{"formula": "tetragonal BaO2", "xc": "LDA", "electron effective mass [electron masses]": 0.54}
{"formula": "IrRh3", "sg": "Pm-3m", "xc": "PET-OMAD-S (machine-learned potential)", "shear modulus (Hill average) [GPa]": 196.1, "Young's modulus (Hill average) [GPa]": 482.3, "highest zone-centre vibration of the computed cell [cm⁻¹]": 222.6, "energy of mixing from Ir and Rh in the Fm-3m structure [meV/atom]": -7.959, "Poisson's ratio (Hill average)": 0.230, "longitudinal speed of sound in a polycrystal [km/s]": 6.051}
{"formula": "ScAl2N3", "sg": "No. 119", "case": "-0.5% strain applied along the [110] axis", "xc": "PBEsol", "mean transverse strain [%]": 0.196}
{"formula": "InGa2AlAs4", "sg": "I-42m", "xc": "LDA", "formation energy [eV per atom]": -0.33}
{"formula": "antiperovskite Sc3BPb", "xc": "LAK", "volume [Å³ per atom]": 21.2, "experiment": "volume 19.75 Å³/atom (diffraction)"}
{"formula": "ScH2", "sg": "No. 225", "case": "using the TiH2 cell parameters", "xc": "r2SCAN", "phonon-limited resistivity at 300 K [μΩ cm]": 8.4}
{"formula": "InAl2N3", "sg": "No. 156", "xc": "GW (G₀W₀@PBE)", "calculated band gap [eV]": 2.26}
{"formula": "rock-salt SrO", "sg": "Fm-3m", "case": "+2.25% biaxial strain in the (001) plane, other dimensions held", "xc": "HSE06@PBE", "calculated smallest direct gap [eV]": 5.092, "experiment": "unstrained SrO (NaCl type, Fm-3m): smallest direct gap 5.79 eV (single crystal, 2 K, direct gap at X point)"}
{"formula": "B1 YS", "case": "(001) biaxial strain, ε∥ = +1.6%, ε⊥ = 0", "xc": "PBEsol", "phonon-limited resistivity at 300 K [μΩ cm]": 24.0}
{"formula": "3C-SiC", "case": "(110) in-plane biaxial strain of +3%", "xc": "MEAM (force field)", "volume [Å³ per atom]": 10.8, "experiment": "unstrained SiC (F-43m): volume 10.35 Å³/atom (diffraction)"}
{"formula": "AuCuGe2", "sg": "No. 164", "xc": "PBEsol", "formation energy [eV per atom]": 0.00}
{"formula": "hexagonal La2O2S", "sg": "P-3m1", "case": "+4.5% biaxial strain in the (0001) plane", "xc": "PBEsol", "strain normal to the (0001) plane [%]": -3.961}
{"formula": "TiMo", "sg": "No. 221", "xc": "r2SCAN", "density of states within about 0.2 eV of the Fermi level [states/eV per atom]": 1.724, "mean Fermi velocity [10⁵ m/s]": 4.232, "Drude plasma energy (mean over directions) [eV]": 8.537, "resistivity times mean free path, ρλ (mean over directions) [10⁻¹⁶ Ω m²]": 3.676}
{"formula": "GaBP2", "sg": "No. 156", "xc": "LDA", "calculated smallest direct gap [eV]": 1.049}
{"formula": "MgAl2O4 spinel", "sg": "No. 227", "case": "(001) in-plane biaxial strain of -1.5%", "xc": "TPSS", "electron effective mass [electron masses]": 0.37}
{"formula": "LaRuSi3", "sg": "No. 107", "xc": "PBEsol+SOC", "remark": "doubtful: it includes the strain energy of another functional's geometry", "formation energy [eV per atom]": -0.76}